Computed values

compound  symmetry  theory  volume per atom [Å³ per atom]  lab value
Au4Zn  Imma  r²SCAN  21.7  -
LaAuO3  Ama2  HSE06  15.1  LaAuO3 (Pbcm): volume 15.02 Å³/atom (diffraction)
KAlO2  Pna2_1  r²SCAN  14.5  KAlO2 (Pbca): volume 14.35 Å³/atom (diffraction)
TlRhSnBr6  R3  vdW-DF-cx  28.5  -
BaAgPdRuO5  Pmmm  r²SCAN  13.5  -
KNaF2  Fd-3m  r2SCAN+rVV10  15.0  -
RbCo2F6  P4_2/mmc  r2SCAN+U  14.1  -
KCr3O8  C2/m  r2SCAN+rVV10  14.2  volume 14.89 Å³/atom (diffraction)